Simulation summary

## delta-Ni2Al3, molybdenum-on-aluminum substitution (6-fold site), 1 out of 18
r2SCAN results
a-axis length: 4.031 Å
lattice parameter c: 4.851 Å
average of the 6 shortest interatomic distances from the doping site: 2.430 Å
lattice volume change on a per-atom basis: 1.034 %

## NbK3O8 (I-42m, No. 121), barium-on-potassium substitution (8-fold site), 1 out of 12
r2SCAN results
a-axis length: 6.822 Å
lattice parameter c: 7.741 Å
average of the 8 shortest interatomic distances from the doping site: 2.717 Å
lattice volume change on a per-atom basis: 0.072 %

## Ruddlesden–Popper Ti2Sr3O7, barium-on-strontium substitution (12-fold site), 1 out of 6
r2SCAN results
a-axis length: 3.930 Å
lattice parameter c: 20.47 Å
average of the 12 shortest interatomic distances from the doping site: 2.805 Å
lattice volume change on a per-atom basis: 1.522 %

## Au3LiNa2 (P6_3/mmc, No. 194), magnesium-on-sodium substitution, 1 out of 12
r2SCAN results
a-axis length: 5.546 Å
lattice parameter c: 8.601 Å
average of the 16 shortest interatomic distances from the doping site: 3.207 Å
lattice volume change on a per-atom basis: -0.723 %

## AlGaBa (P4/nmm, No. 129)
r2SCAN results
a-axis length: 4.479 Å
lattice parameter c: 8.356 Å
mass density: 4.637 g/cm³
avg. NN distance rNN: 2.938 Å
closest atom–atom distance: 2.728 Å

## CuNi4Co (P4/mmm, No. 123)
PBEsol results
a-axis length: 2.452 Å
lattice parameter c: 10.49 Å
mass density: 9.407 g/cm³
avg. NN distance rNN: 2.447 Å
closest atom–atom distance: 2.445 Å

## TaB2 (P-3m1, No. 164), barium-on-tantalum substitution, 1 out of 18
r2SCAN results
a-axis length: 3.099 Å
lattice parameter c: 3.403 Å
average of the 12 shortest interatomic distances from the doping site: 2.583 Å
lattice volume change on a per-atom basis: 3.466 %

## IrZr6Te2 (P31m, No. 157), hafnium-on-zirconium substitution (14-fold site), 1 out of 18
r2SCAN results
a-axis length: 7.816 Å
lattice parameter c: 3.699 Å
average of the 2 shortest interatomic distances from the doping site: 2.653 Å
lattice volume change on a per-atom basis: -0.223 %

## Ga2Co (Fm-3m, No. 225)
r2SCAN results
a-axis length: 5.601 Å
mass density: 7.500 g/cm³
avg. NN distance rNN: 2.425 Å
Ga–neighbour distance averaged over the 4 closest atoms: 2.425 Å

## Mg8La (I4/mmm)
r2SCAN results
a-axis length: 9.630 Å
lattice parameter c: 4.824 Å
mass density: 2.475 g/cm³
avg. NN distance rNN: 3.108 Å
closest atom–atom distance: 3.041 Å

## Ga2ZnIr3 (P4/mmm, No. 123), cadmium-on-zinc substitution, 1 out of 4
r2SCAN results
a-axis length: 3.028 Å
lattice parameter c: 9.134 Å
average of the 8 shortest interatomic distances from the doping site: 2.716 Å
lattice volume change on a per-atom basis: 1.981 %

## PrRh2Si2 (I4/mmm)
PBEsol results
a-axis length: 4.049 Å
lattice parameter c: 10.02 Å
mass density: 8.149 g/cm³
avg. NN distance rNN: 2.537 Å
closest atom–atom distance: 2.392 Å
observed: a = 4.079, c = 10.138 Å (ThCr2Si2-type body-centred tetragonal, single crystal, powder x-ray diffraction)

## HfSc4N4 (I4/m, No. 87)
r2SCAN results
a-axis length: 7.163 Å
lattice parameter c: 4.513 Å

## L12 TiPd3 (Pm-3m), Ru substituting for Ti, 1 in 8
r2SCAN results
a-axis length: 3.902 Å
average of the 12 shortest interatomic distances from the doping site: 2.780 Å
lattice volume change on a per-atom basis: 0.271 %

## AuPd14Mn (P4/mmm, No. 123), cadmium-on-palladium substitution (site 3 of 5), 1 out of 28
PBEsol results
a-axis length: 5.515 Å
lattice parameter c: 7.771 Å
average of the 12 shortest interatomic distances from the doping site: 2.775 Å
lattice volume change on a per-atom basis: 0.758 %

## Zr3Ti3NiSb2 (P31m), Ag substituting for Ti, 1 in 9
r2SCAN results
a-axis length: 7.366 Å
lattice parameter c: 3.724 Å
average of the 2 shortest interatomic distances from the doping site: 2.609 Å
lattice volume change on a per-atom basis: -0.100 %

## TaK7As4 (Pmn2_1, No. 31)
r2SCAN results
a-axis length: 10.23 Å
cell parameter along the b axis: 9.154 Å
lattice parameter c: 8.319 Å
observed: a = 10.173, b = 9.155, c = 8.305 Å (on the paper's own axes)

## Ti4MnSe8 (R-3m), As substituting for Se (3-fold site), 1 in 16
PBEsol results
a-axis length: 7.006 Å
lattice parameter c: 18.66 Å
average of the 3 shortest interatomic distances from the doping site: 2.517 Å
lattice volume change on a per-atom basis: -0.296 %

## Ga6Ti10C (P-31m, No. 162)
r2SCAN results
a-axis length: 7.582 Å
lattice parameter c: 5.291 Å

## L12 Rh3Ti, platinum-on-titanium substitution, 1 out of 8
r2SCAN results
a-axis length: 3.828 Å
average of the 12 shortest interatomic distances from the doping site: 2.701 Å
lattice volume change on a per-atom basis: 0.247 %

## Ni4Fe (I4/m, No. 87)
r2SCAN results
a-axis length: 5.536 Å
lattice parameter c: 3.518 Å
mass density: 8.952 g/cm³
avg. NN distance rNN: 2.466 Å
Fe–neighbour distance averaged over the 12 closest atoms: 2.481 Å
observed: Fe0.2Ni0.8 (alloy, fcc, Fm-3m): density 8.65 g/cm³ (298 K)

## ordered Ga0.5Al0.5O (R-3m, No. 166)
r2SCAN results
a-axis length: 2.801 Å
lattice parameter c: 18.18 Å

## Nb4N5 (I4/m, No. 87), tin-on-niobium substitution, 1 out of 16
r2SCAN results
a-axis length: 6.916 Å
lattice parameter c: 4.283 Å
average of the 6 shortest interatomic distances from the doping site: 2.160 Å
lattice volume change on a per-atom basis: 1.155 %

## delafossite AlCuO2 (R-3m, No. 166), titanium-on-copper substitution, 1 out of 13
HSE06 results
a-axis length: 2.858 Å
lattice parameter c: 17.05 Å
average of the 2 shortest interatomic distances from the doping site: 1.951 Å
lattice volume change on a per-atom basis: 0.869 %

## Ag4Pt3 (R3, No. 146)
r2SCAN results
a-axis length: 7.523 Å
lattice parameter c: 6.966 Å

## RuCu3Al6 (P3m1), Pb substituting for Al (site 1 of 6), 1 in 18
r2SCAN results
a-axis length: 4.153 Å
lattice parameter c: 10.18 Å
average of the 11 shortest interatomic distances from the doping site: 2.871 Å
lattice volume change on a per-atom basis: 2.502 %

## InMgCl3 (Pm-3m, No. 221), bromine-on-chlorine substitution, 1 out of 24
r2SCAN results
a-axis length: 4.988 Å

## ZrWCoSi2 (I-4m2), Nb substituting for W, 1 in 5
PBEsol results
a-axis length: 3.743 Å
lattice parameter c: 10.74 Å
average of the 8 shortest interatomic distances from the doping site: 2.561 Å
lattice volume change on a per-atom basis: 0.842 %

## PbCdI4 (C2/m)
r²SCAN+D3(BJ) results
a-axis length: 15.91 Å
cell parameter along the b axis: 4.398 Å
lattice parameter c: 7.764 Å

## D03 AlCu3, ruthenium-on-copper substitution (next to 4 Al and 4 Cu), 1 out of 24
r2SCAN results
a-axis length: 5.794 Å
average of the 8 shortest interatomic distances from the doping site: 2.547 Å
lattice volume change on a per-atom basis: 0.601 %

## Fe4TiMg (F-43m, No. 216)
r2SCAN results
remark: doubtful
a-axis length: 6.888 Å

## CoAsS (Pmn2_1, No. 31), selenium-on-sulfur substitution, 1 out of 8
r2SCAN results
a-axis length: 3.480 Å
cell parameter along the b axis: 4.606 Å
lattice parameter c: 5.569 Å
average of the 4 shortest interatomic distances from the doping site: 2.357 Å
lattice volume change on a per-atom basis: 1.256 %